Relaxed structures from a DFT study of Ir on Y's site in Y3Al5O12 (Ia-3d)

They can include metastable forms and reference structures, such as a clean host or a free molecule. Learned potentials proposed many of the starting structures, and made any amorphous part.

A periodic cell (Al40IrO96Y23, charge -1, atomic moments summing to 0.9 μB), relaxed in r2SCAN:
160
Lattice="0 0 -12.0104 0 12.0104 0 12.0104 0 0" pbc="T T T"
Al 0.025 0.012 -11.985
Y 9.019 4.501 -12.004
Al 0.005 6.001 -11.991
Al 9.012 7.512 -12.004
Y 9.023 10.524 -12.006
Y 2.974 1.465 -11.927
O 5.44 1.791 -11.661
O 6.613 4.223 -11.645
O 0.617 7.81 -11.629
O 11.39 10.226 -11.636
O 1.783 11.611 -11.564
O 7.804 0.366 -11.409
O 4.226 5.63 -11.424
O 10.226 6.387 -11.392
O 9.573 2.654 -10.798
O 2.381 3.402 -10.802
O 8.422 8.648 -10.786
O 3.64 9.353 -10.82
Y 0.029 2.92 -10.473
Al 5.998 3.008 -10.513
Al 0.003 9.032 -10.512
Y 6.028 9.014 -10.521
O 11.539 0.681 -10.324
O 0.373 5.429 -10.211
O 6.389 6.615 -10.232
O 5.645 11.408 -10.236
O 3.474 1.315 -9.689
O 8.638 4.804 -9.611
O 2.651 7.208 -9.628
O 9.392 10.811 -9.604
O 7.208 2.4 -9.374
O 4.804 3.654 -9.379
O 10.831 8.437 -9.353
O 1.293 9.602 -9.401
Al 4.47 0.055 -9.065
Al 10.543 0.058 -9.063
Y 7.506 0.004 -9.013
Al 2.978 2.978 -9.019
Al 8.998 3.01 -9.011
Al 1.514 6.001 -8.998
Y 4.518 5.977 -9.017
Al 7.518 6.022 -9.009
Y 10.524 5.994 -9.005
Al 3.083 8.947 -9.031
Al 9.031 9.03 -9
O 1.219 2.556 -8.609
O 10.766 3.619 -8.625
O 4.831 8.376 -8.649
O 7.234 9.617 -8.638
O 3.469 10.742 -8.452
O 9.367 1.229 -8.406
O 2.664 4.817 -8.378
O 8.657 7.234 -8.405
Ir 1.501 11.334 -8.332
O 5.621 0.595 -7.808
O 6.39 5.416 -7.791
O 0.38 6.613 -7.779
O 11.543 11.454 -7.739
Y 5.99 2.998 -7.521
Al 11.995 3.025 -7.494
Y 0.024 9.003 -7.47
Al 6.024 9.006 -7.509
O 3.623 2.628 -7.223
O 8.385 3.38 -7.214
O 2.444 8.587 -7.236
O 9.616 9.38 -7.204
O 1.709 0.393 -6.6
O 10.221 5.643 -6.602
O 4.236 6.36 -6.598
O 7.779 11.64 -6.614
O 11.373 1.812 -6.351
O 6.622 7.793 -6.373
O 5.396 10.207 -6.378
O 0.585 4.234 -6.345
Al 2.999 1.504 -6.029
Y 8.985 1.513 -6.012
Y 2.997 4.492 -6.019
Al 9.003 4.509 -6.005
Al 0.001 6.007 -5.993
Al 6.012 6 -6.007
Al 3.02 7.48 -5.999
Y 9.01 7.509 -6.006
Y 2.979 10.472 -6.001
Al 8.99 10.512 -6.003
Al 5.982 12.003 -6.028
Al 11.93 0.023 -5.944
O 6.591 1.778 -5.645
O 5.408 4.214 -5.641
O 11.41 7.793 -5.625
O 0.559 10.238 -5.584
O 4.182 0.346 -5.434
O 7.794 5.643 -5.395
O 1.793 6.368 -5.39
O 10.182 11.652 -5.373
O 2.386 2.62 -4.807
O 9.6 3.381 -4.786
O 3.603 8.628 -4.79
O 8.391 9.376 -4.791
Al 6.001 2.996 -4.509
Y 11.995 3.015 -4.492
Y 6.003 9.009 -4.507
Al 11.992 9.002 -4.477
O 0.352 0.621 -4.206
O 11.636 5.414 -4.202
O 5.637 6.607 -4.22
O 6.356 11.408 -4.231
O 8.624 1.224 -3.612
O 3.373 4.775 -3.613
O 9.376 7.223 -3.605
O 2.622 10.782 -3.61
O 4.787 2.385 -3.384
O 7.214 3.609 -3.379
O 1.209 8.392 -3.366
O 10.777 9.601 -3.357
Al 7.495 0.001 -3.019
Y 10.495 0.01 -2.974
Al 2.997 2.983 -2.999
Al 8.999 3.007 -2.999
Y 1.501 5.995 -2.993
Al 4.506 5.989 -3.012
Y 7.506 6.003 -3.001
Al 10.507 6.014 -2.986
Al 3.002 8.996 -3.005
Al 9.001 9.009 -2.998
Al 1.488 12.001 -2.999
Y 4.489 12.009 -2.991
O 10.787 2.417 -2.627
O 1.213 3.614 -2.637
O 7.219 8.397 -2.64
O 4.792 9.605 -2.64
O 2.629 1.204 -2.426
O 9.371 4.797 -2.395
O 3.377 7.205 -2.412
O 8.623 10.794 -2.413
O 6.375 0.604 -1.801
O 5.642 5.397 -1.795
O 11.64 6.615 -1.772
O 0.339 11.38 -1.814
Al -0.001 3.017 -1.491
Y 5.994 2.996 -1.499
Y 0.006 9.022 -1.49
Al 6.01 9.007 -1.507
O 8.4 2.638 -1.22
O 3.606 3.354 -1.22
O 9.605 8.643 -1.212
O 2.418 9.348 -1.232
O 10.209 0.372 -0.652
O 1.79 5.639 -0.611
O 7.8 6.381 -0.607
O 4.247 11.628 -0.615
O 0.621 1.795 -0.399
O 11.407 4.223 -0.351
O 5.412 7.789 -0.379
O 6.628 10.216 -0.378
Al 6.015 0.003 -0.007
Al 9.014 1.505 -0.005
Al 3.004 4.494 -0.014
Al 6.014 6.002 -0.004
Y 3.018 7.495 -0.013
Al 3.018 10.497 -0.022

A periodic cell (Al40IrO96Y23, charge +1, atomic moments summing to 0.9 μB), relaxed in r2SCAN:
160
Lattice="0 0 -12.0104 0 12.0104 0 12.0104 0 0" pbc="T T T"
Al 8.991 1.496 -11.995
Al 3.011 4.502 -12.006
Y 9.014 4.491 -12.003
Al 5.991 12.007 -12.009
O 11.388 10.225 -11.665
O 5.371 1.77 -11.625
O 6.601 4.207 -11.63
O 0.6 7.787 -11.646
O 7.777 0.355 -11.395
O 4.219 5.636 -11.39
O 10.225 6.369 -11.401
O 1.806 11.543 -11.345
O 9.64 2.598 -10.78
O 2.404 3.365 -10.802
O 8.419 8.642 -10.798
O 3.623 9.35 -10.792
Al 11.947 8.989 -10.558
Y 0.038 3.015 -10.473
Al 6.006 2.982 -10.505
Y 6.021 8.99 -10.517
O 11.805 0.528 -10.189
O 0.374 5.4 -10.217
O 6.373 6.619 -10.222
O 5.587 11.409 -10.216
O 3.147 1.112 -9.637
O 8.633 4.782 -9.621
O 2.61 7.24 -9.61
O 9.424 10.801 -9.609
O 1.193 9.669 -9.47
O 7.231 2.377 -9.373
O 4.758 3.525 -9.381
O 10.811 8.396 -9.371
Ir 1.506 11.69 -9.327
Al 4.433 0.014 -9.023
Al 2.939 3.015 -8.979
Al 9.018 2.997 -9.002
Al 1.497 6.005 -8.998
Y 4.507 5.997 -9.005
Al 7.507 6.001 -9.013
Y 10.506 5.987 -8.999
Al 3.029 8.967 -9.019
Al 9.019 9.008 -9.009
Y 7.506 12.008 -9.008
Al 10.579 11.993 -8.991
O 7.233 9.622 -8.651
O 1.201 2.538 -8.626
O 10.775 3.62 -8.627
O 4.788 8.437 -8.638
O 3.212 10.823 -8.479
O 9.433 1.192 -8.406
O 2.657 4.821 -8.399
O 8.642 7.219 -8.408
O 11.854 11.377 -7.887
O 5.578 0.602 -7.815
O 6.364 5.392 -7.806
O 0.367 6.619 -7.789
Y 5.994 3 -7.507
Al 11.997 3.025 -7.489
Y 0.009 8.983 -7.489
Al 6.02 9.02 -7.51
O 2.389 8.654 -7.251
O 3.599 2.633 -7.223
O 8.406 3.359 -7.22
O 9.637 9.391 -7.236
O 10.218 5.638 -6.605
O 4.22 6.391 -6.62
O 7.78 11.644 -6.629
O 1.799 0.379 -6.482
O 11.412 1.785 -6.375
O 0.593 4.232 -6.35
O 6.614 7.801 -6.384
O 5.371 10.237 -6.408
Al 0.058 0.026 -5.999
Al 5.992 0.004 -6.01
Al 3.011 1.517 -5.986
Y 9.017 1.499 -6.007
Y 2.995 4.516 -6.002
Al 9.005 4.499 -6.003
Al 6.002 6.007 -6.007
Al 12.006 6.004 -5.994
Al 3.001 7.521 -6.017
Y 9.002 7.506 -6.007
Y 2.962 10.542 -5.992
Al 9.004 10.512 -6.024
O 6.603 1.786 -5.647
O 5.395 4.219 -5.638
O 11.397 7.796 -5.638
O 0.598 10.214 -5.64
O 10.251 11.636 -5.479
O 4.232 0.379 -5.388
O 7.787 5.635 -5.407
O 1.787 6.392 -5.405
O 2.406 2.654 -4.776
O 9.616 3.368 -4.787
O 3.597 8.652 -4.801
O 8.409 9.386 -4.799
Y 0.004 3.004 -4.491
Al 6.005 3.002 -4.507
Y 5.997 9.012 -4.516
Al 12 9.01 -4.504
O 0.345 0.606 -4.189
O 11.641 5.405 -4.209
O 5.635 6.615 -4.221
O 6.377 11.396 -4.224
O 8.646 1.2 -3.614
O 3.369 4.796 -3.602
O 9.377 7.22 -3.608
O 2.626 10.799 -3.606
O 4.792 2.401 -3.368
O 7.223 3.599 -3.371
O 1.207 8.406 -3.373
O 10.792 9.626 -3.37
Al 1.503 0.008 -3.002
Y 4.504 0.007 -3.02
Y 10.505 0 -3.013
Al 3.004 3.011 -3.003
Al 9.009 2.998 -2.999
Y 1.5 6.002 -3.004
Al 4.504 6.01 -3.005
Y 7.506 6.002 -3.005
Al 10.506 6.002 -2.996
Al 3 9.006 -3.014
Al 9.003 9.006 -3.007
Al 7.503 12.004 -3.004
O 10.791 2.385 -2.615
O 1.214 3.601 -2.615
O 7.218 8.408 -2.643
O 4.785 9.615 -2.637
O 2.633 1.218 -2.388
O 9.376 4.785 -2.391
O 3.369 7.224 -2.401
O 8.638 10.796 -2.387
O 6.367 0.598 -1.787
O 5.634 5.397 -1.787
O 11.641 6.605 -1.781
O 0.39 11.408 -1.766
Al 0 2.988 -1.485
Y 6.009 2.999 -1.5
Al 6.001 9.002 -1.511
Y 12.007 8.985 -1.516
O 8.398 2.622 -1.205
O 3.613 3.368 -1.21
O 9.612 8.63 -1.218
O 2.4 9.37 -1.219
O 10.223 0.369 -0.566
O 1.793 5.632 -0.6
O 7.793 6.363 -0.599
O 4.198 11.646 -0.61
O 0.612 1.755 -0.351
O 11.413 4.204 -0.354
O 5.398 7.788 -0.377
O 6.591 10.219 -0.363
Y 2.989 1.517 -0.025
Al 0 5.992 0.001
Al 6.007 5.999 -0.001
Y 3.004 7.489 -0.021
Al 9.009 7.495 -0.004
Al 3.064 10.457 -0.018
Y 8.989 10.499 -0.015
Al 11.98 11.998 -0.037

A periodic cell (Al40IrO96Y23, charge +3, atomic moments summing to 0.9 μB), relaxed in r2SCAN:
160
Lattice="0 0 -12.0104 0 12.0104 0 12.0104 0 0" pbc="T T T"
Al 8.989 1.504 -11.993
Al 3.004 4.511 -11.993
Al 6.007 6.003 -12.008
Al 5.985 12.007 -12.005
Al 3.004 10.499 -11.948
O 5.355 1.771 -11.612
O 6.611 4.21 -11.634
O 0.616 7.83 -11.61
O 11.417 10.268 -11.644
O 7.771 0.368 -11.396
O 4.213 5.638 -11.371
O 10.234 6.377 -11.404
O 1.769 11.638 -11.179
O 9.657 2.605 -10.779
O 2.399 3.347 -10.776
O 8.428 8.647 -10.793
O 3.595 9.374 -10.75
Al 6.023 2.985 -10.511
Y 0.019 3.068 -10.535
Y 6.031 8.99 -10.511
Al 12.009 9.071 -10.519
O 0.372 5.394 -10.229
O 6.371 6.619 -10.209
O 5.601 11.396 -10.212
O 11.814 0.58 -10.101
O 3.198 1.091 -9.589
O 8.659 4.782 -9.604
O 2.595 7.254 -9.582
O 9.412 10.806 -9.622
O 7.241 2.388 -9.376
O 4.776 3.535 -9.386
O 10.857 8.427 -9.363
O 1.232 9.842 -9.379
Y 7.506 -0.001 -9.008
Al 10.515 0 -9.007
Al 3.015 3.023 -9.01
Al 9.028 2.998 -9.005
Al 1.488 6.006 -9.007
Y 4.512 6.005 -9.007
Al 7.519 6.005 -9.007
Y 10.511 6.005 -9.007
Al 3.018 8.988 -9.003
Al 9.028 9.013 -9.01
Ir 1.501 12.007 -9.01
Al 4.498 12.009 -9.007
O 10.857 3.585 -8.651
O 1.233 2.174 -8.637
O 4.778 8.473 -8.628
O 7.242 9.622 -8.64
O 9.412 1.204 -8.394
O 2.595 4.757 -8.432
O 8.66 7.229 -8.411
O 3.2 10.914 -8.425
O 11.813 11.428 -7.913
O 5.601 0.613 -7.803
O 6.371 5.392 -7.806
O 0.372 6.617 -7.786
Al 0 2.941 -7.497
Y 6.03 3.019 -7.504
Y 0.019 8.943 -7.479
Al 6.025 9.024 -7.503
O 3.595 2.635 -7.264
O 8.428 3.363 -7.222
O 2.399 8.663 -7.239
O 9.657 9.407 -7.236
O 1.77 0.37 -6.836
O 10.235 5.633 -6.61
O 4.213 6.373 -6.643
O 7.771 11.642 -6.62
O 11.418 1.743 -6.372
O 0.616 4.182 -6.404
O 6.612 7.8 -6.381
O 5.356 10.239 -6.403
Al 3.003 1.51 -6.067
Al 5.985 0.003 -6.01
Y 8.982 1.504 -5.988
Y 3.009 4.506 -5.993
Al 9.018 4.503 -6
Al 0.001 5.989 -6.003
Al 6.007 6.007 -6.007
Al 3.004 7.5 -6.022
Y 9.008 7.503 -5.998
Al 8.989 10.507 -6.022
Al 11.997 12.008 -5.985
Y 2.983 10.482 -5.94
O 0.604 10.242 -5.66
O 6.585 1.785 -5.644
O 5.39 4.219 -5.644
O 11.417 7.8 -5.627
O 10.236 11.632 -5.471
O 4.156 0.356 -5.423
O 7.795 5.636 -5.409
O 1.788 6.368 -5.418
O 2.387 2.603 -4.826
O 9.623 3.364 -4.788
O 3.596 8.63 -4.797
O 8.401 9.384 -4.797
Al 5.995 3.007 -4.504
Y 12.004 3.015 -4.501
Y 6.005 9.001 -4.5
Al 12.009 9.025 -4.497
O 0.408 0.575 -4.251
O 11.649 5.392 -4.221
O 5.629 6.611 -4.223
O 6.353 11.414 -4.226
O 8.642 1.201 -3.615
O 3.364 4.786 -3.616
O 9.384 7.226 -3.609
O 2.63 10.789 -3.613
O 4.778 2.397 -3.374
O 7.218 3.598 -3.372
O 1.214 8.42 -3.365
O 10.8 9.646 -3.37
Al 1.515 0 -3.002
Y 4.502 0.001 -3.002
Al 7.493 0 -3.002
Y 10.501 0.001 -3.002
Al 3.001 3.004 -3.018
Al 9.006 3.001 -3.001
Y 1.501 6.004 -3.003
Al 4.501 6.005 -3.002
Y 7.506 6.004 -3.002
Al 10.512 6.005 -3.002
Al 3.001 9.006 -2.986
Al 9.006 9.01 -3.004
O 10.8 2.364 -2.635
O 1.214 3.59 -2.64
O 7.218 8.411 -2.633
O 4.778 9.614 -2.63
O 2.631 1.221 -2.391
O 9.384 4.784 -2.396
O 3.364 7.224 -2.389
O 8.641 10.809 -2.389
O 6.353 0.596 -1.779
O 5.629 5.398 -1.782
O 11.649 6.619 -1.783
O 0.408 11.436 -1.754
Y 6.005 3.009 -1.504
Al 12.009 2.985 -1.507
Al 5.995 9.002 -1.5
Y 12.004 8.995 -1.504
O 8.402 2.627 -1.208
O 3.595 3.38 -1.208
O 9.623 8.647 -1.217
O 2.387 9.407 -1.179
O 1.789 5.643 -0.587
O 7.795 6.374 -0.596
O 4.156 11.655 -0.581
O 10.235 0.379 -0.534
O 11.417 4.21 -0.377
O 5.389 7.791 -0.361
O 6.585 10.225 -0.361
O 0.603 1.768 -0.344
Y 2.983 1.528 -0.065
Al 11.996 0.004 -0.02
Y 9.008 4.507 -0.006
Al 0.001 6.021 -0.001
Y 3.009 7.504 -0.012
Al 9.018 7.507 -0.005
Y 8.982 10.507 -0.017

A periodic cell (Al40IrO96Y23, atomic moments summing to 1.9 μB), relaxed in r2SCAN:
160
Lattice="0 0 -12.0104 0 12.0104 0 12.0104 0 0" pbc="T T T"
Al 8.998 1.498 -11.994
Y 9.015 4.497 -12.001
Al 9.007 7.502 -12.009
Al 5.991 12.008 -12.008
O 0.598 7.784 -11.655
O 5.388 1.776 -11.629
O 6.606 4.211 -11.633
O 11.393 10.222 -11.639
O 1.77 11.594 -11.481
O 7.78 0.36 -11.397
O 4.224 5.633 -11.403
O 10.222 6.373 -11.401
O 9.628 2.613 -10.781
O 2.406 3.374 -10.8
O 8.409 8.643 -10.795
O 3.617 9.379 -10.795
Y 0.045 3.003 -10.479
Al 6.009 2.988 -10.506
Y 6.004 9.007 -10.513
Al 11.992 8.991 -10.528
O 0.377 5.407 -10.219
O 6.375 6.62 -10.219
O 5.6 11.404 -10.209
O 11.788 0.615 -10.149
O 3.236 1.143 -9.667
O 8.636 4.788 -9.617
O 2.647 7.214 -9.618
O 9.41 10.809 -9.614
O 7.23 2.386 -9.372
O 4.774 3.55 -9.378
O 10.795 8.398 -9.377
O 1.23 9.543 -9.423
Ir 1.502 11.877 -9.138
Al 4.442 0.01 -9.014
Y 7.505 0 -9.008
Al 2.966 3.004 -8.992
Al 9.02 2.999 -9.003
Al 1.511 6.004 -9.003
Y 4.511 6.006 -9.007
Al 7.509 6.005 -9.009
Y 10.512 6 -9.003
Al 2.987 8.997 -9.022
Al 9.019 9.01 -9.01
Al 10.569 12.004 -8.997
O 1.225 2.537 -8.615
O 10.782 3.617 -8.631
O 4.777 8.457 -8.637
O 7.23 9.621 -8.647
O 9.412 1.198 -8.402
O 2.666 4.816 -8.393
O 8.639 7.22 -8.402
O 3.226 10.866 -8.391
O 11.768 11.35 -7.859
O 5.597 0.606 -7.81
O 6.372 5.396 -7.799
O 0.375 6.607 -7.792
Y 5.998 3.001 -7.506
Al 12.003 3.022 -7.492
Y 0.03 9.004 -7.514
Al 6.012 9.024 -7.509
O 3.612 2.628 -7.221
O 8.405 3.365 -7.219
O 2.4 8.645 -7.228
O 9.62 9.389 -7.231
O 10.219 5.637 -6.608
O 4.224 6.388 -6.611
O 7.779 11.647 -6.621
O 1.774 0.392 -6.474
O 11.397 1.787 -6.38
O 6.609 7.802 -6.382
O 5.381 10.237 -6.395
O 0.593 4.229 -6.349
Al 0.032 0.015 -6.005
Al 5.99 0.005 -6.008
Al 3.006 1.515 -5.987
Y 9.012 1.502 -6.006
Y 2.996 4.513 -6.006
Al 9.005 4.504 -6.005
Al -0.001 6.007 -5.999
Al 6.004 6.009 -6.006
Al 3.007 7.519 -6.006
Y 9.009 7.509 -6.011
Y 2.954 10.539 -6.003
Al 9 10.512 -6.019
O 6.603 1.789 -5.642
O 5.398 4.221 -5.636
O 11.398 7.792 -5.644
O 0.594 10.217 -5.632
O 10.235 11.639 -5.454
O 4.226 0.377 -5.391
O 7.789 5.639 -5.405
O 1.791 6.387 -5.4
O 2.406 2.657 -4.778
O 9.61 3.372 -4.787
O 3.604 8.652 -4.791
O 8.402 9.384 -4.796
Y 0.003 3.001 -4.494
Al 6.001 3.003 -4.504
Y 5.995 9.018 -4.51
Al 11.998 9.004 -4.507
O 0.335 0.615 -4.193
O 11.638 5.407 -4.212
O 5.637 6.615 -4.219
O 6.374 11.401 -4.22
O 8.638 1.209 -3.612
O 3.372 4.795 -3.601
O 9.372 7.22 -3.608
O 2.623 10.799 -3.6
O 4.789 2.398 -3.37
O 7.218 3.603 -3.369
O 1.204 8.401 -3.375
O 10.785 9.614 -3.374
Al 1.489 0.003 -3.004
Y 4.499 0.003 -3.008
Y 10.499 0 -3.003
Al 3 3.008 -3
Al 9.005 3.001 -2.998
Y 1.499 6.004 -3.003
Al 4.504 6.009 -3.004
Y 7.504 6.005 -3.002
Al 10.504 6.005 -2.999
Al 2.998 9.007 -3.008
Al 9.002 9.008 -3.003
Al 7.501 12.009 -3.002
O 10.786 2.396 -2.619
O 1.208 3.607 -2.621
O 7.216 8.408 -2.638
O 4.787 9.617 -2.635
O 2.624 1.215 -2.401
O 9.372 4.789 -2.393
O 3.372 7.222 -2.403
O 8.635 10.798 -2.388
O 6.37 0.606 -1.787
O 5.636 5.4 -1.787
O 11.638 6.605 -1.785
O 0.351 11.399 -1.795
Y 6 2.996 -1.498
Al 12.003 3.002 -1.488
Al 6.001 9.009 -1.505
Y 12.009 9.002 -1.506
O 8.4 2.625 -1.205
O 3.611 3.363 -1.216
O 9.609 8.634 -1.215
O 2.403 9.361 -1.224
O 1.795 5.632 -0.606
O 7.792 6.369 -0.599
O 4.216 11.64 -0.61
O 10.234 0.37 -0.549
O 0.6 1.779 -0.363
O 11.405 4.217 -0.355
O 5.399 7.792 -0.372
O 6.6 10.222 -0.364
Y 2.968 1.492 -0.004
Al 3.013 4.5 -0.004
Al 0.001 5.999 0
Al 6.007 6.004 0
Y 3 7.5 -0.006
Al 3.018 10.49 -0.018
Y 9.006 10.505 -0.001
Al 0.014 11.995 -0.01

A periodic cell (Al20IrO48Y11, charge +2), relaxed in r2SCAN with forces of up to 0.12 eV/Å left:
80
Lattice="6.0052 6.0052 -6.0052 6.0052 6.0052 6.0052 6.0052 -6.0052 -6.0052" pbc="T T T"
O 11.822 0.704 -10.054
Al 10.552 -0.007 -8.991
Al 9.032 2.999 -8.985
O 13.26 2.248 -8.604
O 9.411 1.204 -8.387
Al 11.983 2.962 -7.483
O 8.417 3.398 -7.179
O 7.771 -0.374 -6.623
O 6.613 -4.222 -6.359
O 11.39 1.751 -6.372
O 12.598 4.197 -6.387
Al 8.993 -1.499 -6.023
Al 11.992 -0.008 -6.017
Y 8.987 1.496 -6.004
Y 15.012 4.51 -5.995
Al 6.028 6.001 -5.986
Al 11.988 5.998 -6.004
Al 8.988 4.51 -5.91
O 6.576 1.774 -5.665
O 10.24 -0.389 -5.457
O 13.782 6.369 -5.405
O 7.77 5.652 -5.164
O 8.403 -2.622 -4.778
O 14.412 2.622 -4.822
O 9.613 3.36 -4.743
Y 6.016 -2.931 -4.538
Al 5.988 2.982 -4.515
Y 12.009 3 -4.504
O 6.349 -0.602 -4.245
O 12.414 0.571 -4.249
O 11.603 5.384 -4.215
O 8.655 1.154 -3.622
O 15.42 4.807 -3.618
O 9.263 7.194 -3.606
O 4.773 2.378 -3.385
O 7.229 3.476 -3.384
O 13.252 8.411 -3.366
Y 4.497 0.009 -3
Al 7.484 -0.019 -3.015
Y 10.521 -0.01 -3.013
Al 8.956 2.923 -3.024
Al 10.478 6.011 -3.019
Y 13.514 6.005 -3.007
Ir 7.544 6.225 -2.913
O 4.837 -2.407 -2.643
O 10.773 2.418 -2.631
O 13.235 3.597 -2.649
O 8.614 -1.24 -2.406
O 2.628 1.223 -2.391
O 9.134 4.985 -2.397
O 5.834 5.379 -1.914
O 6.363 0.589 -1.787
O 11.606 6.611 -1.816
Y 6.036 2.97 -1.529
Al 12.017 2.988 -1.516
Y 12.038 9.023 -1.5
O 9.644 8.665 -1.252
O 8.438 2.63 -1.217
O 3.63 3.397 -1.232
O 7.753 6.467 -0.816
O 4.162 -0.36 -0.574
O 10.256 0.371 -0.528
O 11.367 4.219 -0.419
Al 9.029 7.539 -0.06
Y 2.989 1.527 -0.041
Al 9.01 1.496 0.018
Y 8.98 4.48 0.032
Al 11.982 6.011 -0.033
O 6.635 4.236 0.341
O 5.386 1.785 0.393
O 11.431 10.251 0.394
O 10.162 6.355 0.566
O 9.644 2.619 1.228
Al 6.042 3.008 1.487
O 8.652 4.777 2.402
O 4.811 3.606 2.61
Al 3.056 3.045 2.989
Al 7.524 5.999 3.004
Al 9.017 9.006 2.984
O 6.411 5.421 4.25

A periodic cell (Al20IrO48Y11, charge -1, atomic moments summing to 0.9 μB), relaxed in r2SCAN with forces of up to 0.15 eV/Å left:
80
Lattice="6.0052 6.0052 -6.0052 6.0052 6.0052 6.0052 6.0052 -6.0052 -6.0052" pbc="T T T"
O 11.733 0.565 -10.244
Al 10.542 -0.011 -9.054
Al 15.01 3.003 -9.001
O 13.238 2.653 -8.579
O 9.386 1.181 -8.453
Al 11.962 3.036 -7.47
O 8.413 3.301 -7.241
O 7.794 -0.391 -6.627
O 6.612 -4.233 -6.388
O 11.396 1.782 -6.354
O 12.592 4.219 -6.325
Al 9.008 -1.531 -6.024
Y 9 1.469 -6.003
Al 9.022 4.459 -6.046
Y 15.017 4.484 -5.997
Al 6.053 5.953 -6.016
Al 11.99 5.996 -5.993
O 6.595 1.746 -5.668
O 7.799 5.587 -5.629
O 10.229 -0.403 -5.411
O 13.79 6.351 -5.383
O 8.406 -2.641 -4.797
O 14.403 2.615 -4.79
O 9.624 3.347 -4.807
Y 6.034 -3.043 -4.491
Al 6.01 2.96 -4.517
Y 11.986 3.003 -4.481
O 6.378 -0.614 -4.216
O 12.388 0.581 -4.231
O 11.574 5.425 -4.209
O 8.662 1.173 -3.646
O 15.398 4.775 -3.615
O 9.198 7.179 -3.537
O 4.771 2.367 -3.392
O 7.226 3.418 -3.377
O 13.216 8.38 -3.391
Y 4.495 -0.021 -3.008
Al 7.514 -0.008 -3.006
Y 10.507 -0.005 -2.998
Al 3.004 2.979 -3
Al 8.988 2.997 -3.01
Al 10.377 5.963 -2.984
Y 13.473 5.985 -3.007
Al 15.01 8.98 -3.024
Ir 7.225 6.365 -2.658
O 4.764 -2.419 -2.636
O 10.812 2.321 -2.631
O 13.214 3.604 -2.639
O 8.676 -1.188 -2.376
O 2.617 1.194 -2.415
O 9.494 4.633 -2.31
O 6.376 0.576 -1.788
O 5.62 5.401 -1.77
O 11.593 6.58 -1.803
Y 6.037 2.981 -1.541
Al 12.003 2.983 -1.502
Y 12.003 8.976 -1.511
O 8.393 2.557 -1.205
O 3.607 3.348 -1.229
O 9.627 8.633 -1.203
O 4.237 -0.402 -0.63
O 10.241 0.338 -0.557
O 7.802 6.376 -0.596
O 11.439 4.186 -0.34
Y 9.018 4.467 -0.079
Y 2.954 1.438 0.043
Al 9.013 1.464 0.017
Al 5.993 5.992 0.034
Al 12.003 5.976 -0.013
Al 9.031 7.502 0.008
O 5.38 1.767 0.364
O 6.606 4.203 0.354
O 11.407 10.181 0.361
O 10.216 6.343 0.598
O 9.624 2.612 1.206
Al 5.999 2.979 1.48
O 8.631 4.762 2.4
O 4.775 3.547 2.615
Al 7.503 5.973 3
O 6.336 5.351 4.171

A periodic cell (Al20IrO48Y11, charge +1, atomic moments summing to 1 μB), relaxed in r2SCAN with forces of up to 0.14 eV/Å left:
80
Lattice="6.0052 6.0052 -6.0052 6.0052 6.0052 6.0052 6.0052 -6.0052 -6.0052" pbc="T T T"
O 11.805 0.686 -10.074
Al 10.562 -0.012 -9
Al 9.021 2.996 -8.979
O 13.254 2.54 -8.61
O 9.409 1.19 -8.385
Al 12 3.018 -7.487
O 8.402 3.376 -7.168
O 7.783 -0.383 -6.61
O 11.42 1.76 -6.393
O 6.637 -4.234 -6.339
O 12.585 4.223 -6.335
Al 9.016 -1.505 -6.022
Y 9.004 1.482 -6.002
Y 15.01 4.496 -5.991
Al 11.989 5.995 -5.974
Al 9 4.482 -5.915
Al 6.016 5.998 -5.95
O 6.581 1.766 -5.652
O 10.263 -0.384 -5.48
O 13.79 6.367 -5.381
O 7.759 5.583 -5.168
O 8.436 -2.623 -4.783
O 14.407 2.607 -4.82
O 9.642 3.339 -4.749
Y 6.038 -2.975 -4.474
Al 5.993 2.972 -4.504
Y 12.018 2.98 -4.496
O 6.358 -0.596 -4.213
O 12.414 0.57 -4.244
O 11.612 5.388 -4.189
O 8.669 1.165 -3.62
O 15.411 4.795 -3.61
O 9.23 7.124 -3.604
O 4.783 2.368 -3.373
O 7.251 3.466 -3.384
O 13.238 8.405 -3.353
Al 8.989 -2.957 -2.982
Y 4.486 -0.011 -2.992
Al 7.503 -0.009 -2.992
Y 10.531 -0.007 -2.993
Al 8.995 2.942 -3.001
Al 3.017 2.988 -3.01
Ir 7.574 5.978 -2.998
Al 10.479 5.994 -2.992
Y 13.514 5.998 -2.99
O 4.779 -2.389 -2.612
O 10.796 2.4 -2.609
O 13.239 3.587 -2.635
O 8.674 -1.178 -2.367
O 2.63 1.213 -2.387
O 9.241 4.854 -2.38
O 5.792 5.294 -1.916
O 6.359 0.578 -1.77
O 11.61 6.603 -1.794
Y 6.034 2.956 -1.511
Al 12.03 2.983 -1.484
Y 12.016 9.008 -1.491
O 8.431 2.603 -1.202
O 3.627 3.366 -1.22
O 9.64 8.646 -1.237
O 7.761 6.399 -0.825
O 4.156 -0.362 -0.557
O 10.259 0.366 -0.51
O 11.394 4.209 -0.382
Al 8.996 7.506 -0.071
Y 2.983 1.514 -0.007
Al 9.016 1.488 0.038
Y 8.989 4.473 0.029
Al 6.021 5.994 -0.04
Al 11.99 5.995 -0.009
O 5.386 1.777 0.402
O 6.637 4.213 0.352
O 11.419 10.233 0.403
O 10.162 6.348 0.573
O 9.631 2.62 1.241
Al 6.023 3.004 1.503
O 8.636 4.772 2.406
O 4.788 3.584 2.628
Al 7.52 5.995 3.011
O 6.41 5.416 4.262
